Calculations on Ba2 Ir1 Ni1 O6 (No. 225) ((001) plane strained biaxially by +1%) with PET-OMat-S (machine-learned potential) yield a cell volume per atom of 14 Å^3/atom. With r2SCAN, we obtain for WFe2Ni (P4/mmm) (at 2.5 GPa) a cell volume per atom of 12 Å^3/atom. Calculations on Ge2 Pd2 Y1 (No. 139) (uniaxially strained by +0.5% along [100]) with HSE06 yield a cell volume per atom of 18 Å^3/atom. With PBEsol, we obtain for N1 Nb1 Ti3 (No. 221) a cell volume per atom of 14 Å^3/atom. With LDA, we obtain for Hg2 Mn2 S3 Te1 (No. 6) a cell volume per atom of 21 Å^3/atom. With rVV10, we obtain for Cl4 S3 Se1 Y4 (No. 42) a cell volume per atom of 27 Å^3/atom. As measured, V2O5 (Pmmn) has a volume of 12.65 Å³/atom (diffraction). With PET-MAD-S 1.6+D3(BJ) (machine-learned potential), we obtain for B-V2O5 a cell volume per atom of 10 Å^3/atom. Calculations on Ni1 Pd2 Sc3 (No. 123) (uniaxially strained by -1% along [110]) with OFR2 yield a cell volume per atom of 17 Å^3/atom. With PET-OMat-S (machine-learned potential), we obtain for Li3 Nb1 Se1 Te3 (No. 160) a cell volume per atom of 27 Å^3/atom. Calculations on 2H-SnS2 (No. 164) ((10-10) plane strained biaxially by -1.6%) with r2SCAN+rVV10 yield a cell volume per atom of 22 Å^3/atom. Calculations on MgYAlGe2 (P3m1) with r2SCAN yield a cell volume per atom of 22 Å^3/atom. Calculations on Cu4SnBi (F-43m) with PBEsol yield a cell volume per atom of 16 Å^3/atom. Calculations on C5 Mo1 Si3 Ti1 (No. 156) ((0001) plane strained biaxially by +1%) with PET-OMat-S (machine-learned potential) yield a cell volume per atom of 12 Å^3/atom. With PET-OMat-S+D3(BJ) (machine-learned potential), we obtain for Ca1 Cu2 Ge1 Te4 (No. 121) ((100) plane strained biaxially by -1.6%) a cell volume per atom of 29 Å^3/atom. Calculations on Ca2 S1 Te4 Zn3 (No. 160) with MACE-MPA-0 (machine-learned potential) yield a cell volume per atom of 33 Å^3/atom. With optB88-vdW, we obtain for Cu2 Mg1 Se4 Sn1 (No. 82) a cell volume per atom of 25 Å^3/atom. Calculations on Ba1 O1 Te1 Zn1 (No. 186) with PBEsol yield a cell volume per atom of 25 Å^3/atom. Calculations on Ta2W3IrAl2 (P4mm) with BEEF-vdW yield a cell volume per atom of 16 Å^3/atom. Measurements on GaSe (P63/mmc) at ambient pressure find a volume of 24.13 Å³/atom (diffraction). With rev-vdW-DF2, we obtain for γ′-GaSe (1 GPa) a cell volume per atom of 24 Å^3/atom. With r2SCAN, we obtain for Au1 Br3 Cl1 K2 (No. 38) a cell volume per atom of 33 Å^3/atom. Calculations on Ag3 Bi1 Mg2 O6 (No. 12) with optB86b-vdW yield a cell volume per atom of 14 Å^3/atom. Calculations on C4 Ge1 Pb2 Si2 Sn1 (No. 1) (uniaxially strained by -0.5% along [001]) with PET-MAD-S 1.6 (machine-learned potential) yield a cell volume per atom of 16 Å^3/atom. With HSE12s, we obtain for Mo3Cu2 (I4/mmm) a cell volume per atom of 14 Å^3/atom. Calculations on L12 PtPd3 (No. 221) with PBEsol yield a cell volume per atom of 15 Å^3/atom. With PBEsol, we obtain for Al1 Ga1 Sb2 (No. 26) a cell volume per atom of 29 Å^3/atom. With SevenNet-0 (machine-learned potential), we obtain for Mn1 Rh2 Sc1 (No. 123) a cell volume per atom of 16 Å^3/atom. Calculations on YCu3Al2 (P6/mmm) with optB88-vdW yield a cell volume per atom of 16 Å^3/atom. Calculations on HgIn2PbCl4 (C2/m) with r2SCAN yield a cell volume per atom of 30 Å^3/atom. With PBEsol, we obtain for Ge1 Si4 Sn3 (No. 3) (uniaxially strained by +1.2% along [001]) a cell volume per atom of 25 Å^3/atom. With HSE03, we obtain for Ge3 Si1 Ta4 Ti4 (No. 38) a cell volume per atom of 17 Å^3/atom. With SevenNet-l3i5 (machine-learned potential), we obtain for Bi1 H1 Mg1 Sr1 (No. 129) a cell volume per atom of 25 Å^3/atom. With HISS, we obtain for Mo1 Ni5 (No. 189) a cell volume per atom of 11 Å^3/atom.